Calculated properties

Formula	Space group	System	lab value	Functional	Remark	Result
BaSr$_5$Si$_2$O$_{10}$	Fmm2	-	-	DFT-r2SCAN	-	wavenumber of the lowest-lying optical phonon at the Brillouin zone centre (negative if imaginary) 38.85 cm⁻¹; direction-averaged optical dielectric constant 3.303; n$_{avg}$ (long-wavelength limit, mean over directions) 1.817
YCrF6	R-3	-	-	DFT-HSE06	-	largest on-site spin moment 2.579 Bohr magnetons
TiAg$_2$Au	Fmmm	-	-	BEEF-vdW	-	density of electronic states g(E) within roughly 0.4 eV on either side of the Fermi level 1.041 states/eV per atom; spin polarisation in the vicinity of the Fermi level 39.95 %; largest on-site spin moment 0.777 Bohr magnetons
TeO$_2$	Aea2	-	TeO2 (P41212): highest zone-centre phonon = 786 cm⁻¹ (at 85 K, by Raman scattering, on a single crystal)	HSE06+D3(BJ)	without LO-TO splitting	highest phonon wavenumber at q = 0 (without LO–TO splitting) 664 cm⁻¹
RbNaMgO$_2$	C2/c	(001)-plane biaxial strain: +3%, cell clamped out of plane	-	GW (G0W0 from HSE06)	-	computed VBM–CBM gap 5.10 eV
Ti2VSi2	P4/mbm	-	-	DFT-HSE06	-	V/N 14.2 Å^3/atom
Mg2ZnSSe2	Imm2	-	-	MACE-MPA-0 (machine-learned potential)	-	enthalpy of formation -1.10 eV per atom
LaHfAu2Ga2	P-6m2	-	-	DFT-PBEsol	without LO-TO splitting	highest phonon wavenumber at q = 0 (without LO–TO splitting) 213 cm⁻¹
MgYIr2Ge2	P-3m1	-	-	DFT-r2SCAN	-	density of electronic states g(E) within roughly 0.2 eV on either side of the Fermi level 0.396 states/eV per atom
BiP3S6	P21/m	-	-	r²SCAN+D3(BJ)	-	mean P–neighbor distance (3 nearest neighbors) 2.268 angstrom
TiW$_2$Sb	P4$_2$/mmc	-	-	DFT-PBEsol	-	C$_{33}$ 378.4 GPa; C$_{44}$ 92.82 GPa; ν$_H$ 0.290; speed of sound (longitudinal, polycrystalline) 5.202 km s⁻¹; transverse wave speed c$_T$ in a polycrystalline solid 2.830 km s⁻¹; elastic Debye temperature θ$_D$ 369.8 K
ZnTe	F-43m	-1% biaxial strain in the (001) plane	unstrained ZnTe (F-43m): band gap = 2.26 eV (bulk)	r²SCAN+D3(BJ)+SOC	-	computed VBM–CBM gap 1.62 eV
27R-SiC	R3m	+1.6% biaxial strain parallel to (0001)	-	DFT-r2SCAN	-	strain along the (0001) plane normal -0.274 %
TiSnS$_4$	P3m1	-2% biaxial strain parallel to (0001)	-	r²SCAN+D3(BJ)	-	strain along the (0001) plane normal 1.109 %
BaCa	Fd-3m	-	-	DFT (LDA)	-	V/N 44.4 Å^3/atom
MgZn2SeTe2	Imm2	+4.5% shear strain between [100] and [010]	-	DFT-PBEsol	-	computed lowest direct bandgap 1.486 eV
cubic ZnS	-	-0.5% biaxial strain parallel to (111)	unstrained ZnS (zinc blende, F-43m): band gap = 3.68 eV (direct, bulk)	DFT-HSE06	-	computed lowest direct bandgap 3.412 eV
CsK$_3$Cu$_3$Ag	Pmm2	-	-	DFT-PBEsol	-	V/N 33.4 Å^3/atom
Hf$_4$ZrS$_9$Te	P3m1	+3% strain along [11$\bar{2}$0], no Poisson relaxation	-	rVV10	-	wavenumber of the lowest-lying optical phonon at the Brillouin zone centre (negative if imaginary) 11.68 cm⁻¹
rock-salt AgCl	Fm-3m	-	electronic permittivity = 4, refractive index = 2	DFT-r2SCAN	-	direction-averaged optical dielectric constant 4.524; n$_{avg}$ (long-wavelength limit, mean over directions) 2.127; optical anisotropy Δn (n$_e$ − n$_o$) 0.000
SrAl$_2$Ga$_2$S$_7$	P$\bar{1}$	-	-	DFT (LDA)	-	average electron effective mass 0.33 m0
SrFeCoSi$_2$	I$\bar{4}$m2	+2.25% biaxial strain parallel to (001)	-	DFT-HSE06	without LO-TO splitting	highest phonon wavenumber at q = 0 (without LO–TO splitting) 403 cm⁻¹
Nb4N2PAs	P-6m2	-	-	DFT-PBEsol	-	electron-phonon resistivity at 300 K 45.9 micro-ohm cm
MgTlSb	P4/nmm	-	-	DFT-PBEsol	doubtful: the gap is so narrow that the bands may be inverted	hole eff. mass (directional harmonic avg.) 0.182 m0
Ga$_4$N$_3$As	P3m1	under uniaxial strain of -1.5% in the [1$\bar{1}$00] direction	-	r²SCAN+SOC	-	density of electronic states g(E) within roughly 0.2 eV on either side of the Fermi level 0.093 states/eV per atom; strain energy per atom 1.819 meV per atom; axial stress under uniaxial loading (tensile positive) -2.795 GPa
MgRh$_5$	P$\bar{6}$2m	-	-	r²SCAN+D3(BJ)	-	V/N 13.9 Å^3/atom
Al$_3$B$_3$P$_4$As$_2$	P3m1	-	-	DFT (LDA)	-	enthalpy of formation -0.16 eV per atom
Sc3RuAl3Sn2	P-62m	-	-	DFT-PBEsol	-	compression modulus 93 GPa
Sc$_2$GeTe	P6$_3$/mmc	under uniaxial strain of +2.4% in the [11$\bar{2}$0] direction	-	DFT-r2SCAN	-	V/N 23.7 Å^3/atom
Ca$_2$AgAl$_7$	P$\bar{4}$m2	-	-	r²SCAN+SOC	doubtful: it includes the strain energy of another functional's geometry	enthalpy of formation -0.25 eV per atom
In2Al3Sb5	I-4m2	-	-	DFT (LDA)	-	V/N 30.3 Å^3/atom
GaAl$_4$AsSb$_4$	R3m	-	-	DFT-r2SCAN	-	wavenumber of the lowest-lying optical phonon at the Brillouin zone centre (negative if imaginary) 39.63 cm⁻¹